Relaxed structures from a DFT study of interstitial Pd in Si3N4 (P63/m)

They can include metastable forms and reference structures, such as a clean host or a free molecule. Learned potentials proposed many of the starting structures, and made any amorphous part.

A periodic cell (N48PdSi36, charge +1, atomic moments summing to 0.9 μB), relaxed in r2SCAN:
85
Lattice="3.8028 -6.5866 5.8122 -7.6055 0 5.8122 -3.8028 -6.5866 -5.8122" pbc="T T T"
N -2.782 -8.769 -2.199
N -6.205 -6.384 -2.196
N -2.422 -4.602 -2.195
N -9.121 -6.799 -0.763
N -1.328 -1.946 -0.756
N -1.062 -10.919 -0.737
Si -3.593 -9.255 -0.744
N -5.176 -8.557 -0.747
N -1.425 -6.797 -0.745
Si -6.211 -5.436 -0.746
Si -1.6 -5.08 -0.743
N -4.817 -4.411 -0.745
Si -0.219 -10.471 0.72
N -7.609 -8.769 0.689
N -2.787 -8.764 0.712
N 0.002 -8.766 0.714
Si -6.013 -8.105 0.702
Si -9.003 -7.758 0.719
Si -1.388 -7.74 0.709
N -6.202 -6.384 0.702
N -2.418 -4.609 0.708
Si -4.006 -3.916 0.708
N -3.789 -2.198 0.695
Si -2.204 -1.515 0.715
Si -5.401 -11.661 2.149
Si 1.396 -5.422 2.146
N -7.608 -4.413 2.149
Si -7.385 -2.708 2.143
Si -2.428 -12.016 2.17
N -3.815 -10.98 2.169
N -1.025 -10.994 2.163
Si -3.599 -9.262 2.158
N -5.187 -8.568 2.156
N -9.044 -6.791 2.152
N -1.404 -6.794 2.162
Si -6.217 -5.437 2.155
Si -9.205 -5.065 2.161
Si -1.593 -5.073 2.163
N -4.818 -4.414 2.154
N 0.003 -4.408 2.175
Si 0.214 -2.69 2.167
N -1.363 -1.971 2.156
N -6.275 -11.23 3.62
Si -0.213 -10.504 3.615
Si -7.849 -10.437 3.607
N -2.787 -8.766 3.609
N -0.007 -8.782 3.614
N -7.605 -8.746 3.604
Si -6.006 -8.097 3.608
Si 1.582 -8.143 3.594
Si -9.003 -7.73 3.612
Si -1.393 -7.741 3.611
N -6.181 -6.38 3.608
N 1.511 -6.378 3.629
N -2.43 -4.62 3.611
Si -4.014 -3.921 3.609
N -6.543 -2.261 3.599
N -3.783 -2.203 3.609
Si -2.197 -1.521 3.612
Si -5.164 -1.189 3.585
Si -5.384 -11.619 5.081
N -3.794 -10.982 5.061
Si -3.589 -9.26 5.061
N -5.183 -8.575 5.06
N -1.4 -6.792 5.062
Si -6.209 -5.447 5.065
Si 1.358 -5.402 5.092
Si -1.606 -5.069 5.065
N -7.607 -4.431 5.071
N -4.823 -4.409 5.064
N -0.02 -4.386 5.067
Si -7.361 -2.74 5.067
N -6.237 -11.183 6.521
N -2.777 -8.77 6.512
Si -6.007 -8.113 6.516
Si -1.374 -7.748 6.507
N -6.168 -6.387 6.524
N 1.406 -6.376 6.523
N -2.441 -4.62 6.52
Si -4.018 -3.901 6.511
N -6.577 -2.216 6.521
N -5.169 -8.581 7.967
N -1.408 -6.801 7.966
N -4.832 -4.378 7.969
Pd -3.802 -6.587 10.162
